Simulation summary

At the r2SCAN meta-GGA level, tantalum vanadium germanide (Ta<sub>2</sub>V<sub>3</sub>Ge) [P6<sub>3</sub>/mmc] shows a G of 71 GPa and a Young's modulus of elasticity of 189 GPa. At the r²SCAN+rVV10 level, AcRhTe [P213] shows a G of 21.6 GPa and a Young's modulus of elasticity of 59.4 GPa. At the r2SCAN meta-GGA level, V<sub>2</sub>CN [R3m] shows a G of 205.4 GPa and a Young's modulus of elasticity of 507 GPa. At the r²SCAN+rVV10 level, rubidium silver telluride (RbAg<sub>3</sub>Te<sub>2</sub>) [P-1] shows a G of 11.2 GPa and a Young's modulus of elasticity of 30.1 GPa. At the r2SCAN meta-GGA level, stishovite (SiO<sub>2</sub>) shows a G of 226.5 GPa and a Young's modulus of elasticity of 547 GPa. When SiO2 (P42/mnm) is measured, the shear modulus is 220 GPa (ultrasonic sound velocities) and the Young's modulus is 531 GPa (ultrasonic sound velocities). According to r2SCAN meta-GGA, lithium manganese arsenide (LiMnAs) [P4/nmm] has a G of 36 GPa and a Young's modulus of elasticity of 87 GPa. At the r2SCAN meta-GGA level, strontium rhodium copper phosphide (Sr<sub>2</sub>Rh<sub>3</sub>CuP<sub>4</sub>) [P-4m2] shows a G of 34 GPa and a Young's modulus of elasticity of 90 GPa. At the r²SCAN+rVV10 level, Tl<sub>2</sub>AgSbSe<sub>3</sub> [P2<sub>1</sub>3] shows a G of 7 GPa and a Young's modulus of elasticity of 20 GPa.